We ran PBEsol on yttrium substituting for zirconium (YZr) in t-ZrO$_2$ (1 out of 8) and found that its lattice parameter along the a axis is 3.629 angstrom, its c-axis lattice parameter is 5.155 angstrom, its average nearest-neighbor distance at the 4-coordinate dopant site is 2.265 angstrom and its volume change per atom is 1.994 %. We ran PBE on a (110)-oriented film of MnSb$_4$ (~8 Å thick) and found that its calculated bandgap is 0.00 eV. When a two-dimensional structure of CdCl2-type NiCl$_2$ (N = 2 layers) is calculated with rev-vdW-DF2, the ionisation energy is 6.64 eV. We ran r²SCAN+D3(BJ) on a (001)-oriented film of Sr$_2$AuC (~10 Å thick) and found that its E$_{vac}$ − E$_F$ is 2.85 eV. We ran PBEsol on rocksalt HfN (001) (9.0 Å thick film) and found that its surface energy σ is 1.80 J m⁻². We ran PET-OMat-S (machine-learned potential) on a neutral iron vacancy (VFe) in B2 CoFe (Co-rich environment, 32 atoms per supercell) and found that its ΔE$_f$ is 1.68 eV. When a two-dimensional structure of PdSeO$_3$ (space group P2$_1$/m, monoclinic) (1-layer slab) is calculated with rev-vdW-DF2, the mean nearest-neighbour distance is 1.800 angstrom, the vertical distance between the top and bottom atoms is 4.060 angstrom, the lattice parameter along the a axis is 3.904 angstrom and the unit-cell edge length b is 6.376 angstrom. When Cs$_2$MoTlF$_6$ (110) (space group Fm-3m, cubic) (10.1 Å thick film) is calculated with PBE, the ionisation energy is 3.05 eV. We ran HSEsol on cubic spinel ZnGa$_2$O$_4$ and found that its calculated bandgap is 3.96 eV. When LaSO (110) (space group Cmce, orthorhombic) (8.0 Å thick film) is calculated with PBE, the ionisation energy is 3.61 eV. We ran r2SCAN on MoSi2-type Au$_2$Al and found that its near-Fermi-level density of states (DOS, window half-width ≈ 0.2 eV) is 0.222 states/eV per atom and its mean magnitude of the group velocity on the Fermi surface is 12.34 10⁵ m/s. When B2 YRh (space group Pm-3m, cubic) is calculated with PBEsol, the near-Fermi-level density of states (DOS, window half-width ≈ 0.2 eV) is 0.521 states/eV per atom. When gallium substituting for aluminum (GaAl) in C15 CaAl$_2$ (1 out of 16) is calculated with r2SCAN, the lattice parameter along the a axis is 7.977 angstrom, the average nearest-neighbor distance at the 6-coordinate dopant site is 2.832 angstrom and the volume change per atom is -0.344 %. We ran PBEsol on PtPdGeSi (space group P2$_1$/m, monoclinic) and found that its near-Fermi-level density of states (DOS, window half-width ≈ 0.4 eV) is 0.282 states/eV per atom. We ran LDA on a sheet of BiSbS3 (space group R3m) (3 layers) (remark: doubtful) and found that its CBM depth below vacuum is 5.47 eV. Measurements on Sn (I41/amd) find a mean surface energy of 0.685 J/m² (in Sn vapour, wire stretching). We ran WC on beta-Sn (101) (space group I4$_1$/amd, tetragonal) (14.2 Å thick film) (remark: doubtful: it includes the strain energy of another functional's geometry) and found that its surface energy σ is 0.44 J m⁻². When Ta$_2$AsPO$_{10}$ (space group C2, monoclinic) is calculated with PBEsol, the mixing energy relative to TaPO$_5$ and TaAsO$_5$ in the C2/c structure is 4.339 meV atom⁻¹. We ran WC on the (10-10) surface of NiAs-type PtSb (space group P63/mmc) (7.3 Å film) and found that its near-Fermi-level density of states (DOS, window half-width ≈ 0.2 eV) is 0.743 states/eV per atom. Experimentally, AlN (P63mc) has an electron affinity of 1.9 eV. When wurtzite AlN (11-20) (space group P6$_3$mc, hexagonal) (9.3 Å thick film) is calculated with PBE+D3, the CBM depth below vacuum is 2.86 eV. We ran PBEsol on neutral titanium on the hafnium site (TiHf) (site 2 of 2) in ordered Hf$_{0.5}$Zr$_{0.25}$Ti$_{0.25}$O$_2$ (space group P2, monoclinic) (calculated in a cell of 36 atoms) and found that its mean outward relaxation of the nearest neighbours around the defect is -0.077 angstrom and its maximum host-atom displacement Δr$_{max}$ is 0.111 angstrom. When ordered Cd$_{0.75}$Hg$_{0.25}$S$_{0.25}$Te$_{0.25}$Se$_{0.5}$ (space group Cm, monoclinic) is calculated with PET-OMat-S+D3(BJ) (machine-learned potential), the bulk elastic modulus is 46 GPa. Experimentally, Cr (Im-3m) has a work function of 4.5 eV. We ran r²SCAN+rVV10 on bcc Cr (111) (4.1 Å thick film) and found that its E$_{vac}$ − E$_F$ is 4.03 eV. We ran PBEsol on Pb3Cd2S3Te2 (space group R3m) and found that its lattice parameter along the a axis is 4.203 angstrom, its c-axis lattice parameter is 51.09 angstrom, its mass density is 7.635 g/cm3, its mean nearest-neighbour distance is 2.905 angstrom and its separation of the closest pair of atoms is 2.786 angstrom. When Mg$_3$ZnCd$_2$O$_6$ (space group Pm, monoclinic) is calculated with r2SCAN, the mass density is 4.799 g/cm3, the mean nearest-neighbour distance is 2.003 angstrom, the lattice parameter along the a axis is 5.805 angstrom, the unit-cell edge length b is 3.324 angstrom, the c-axis lattice parameter is 8.233 angstrom and the β (conventional cell) is 90.31 deg.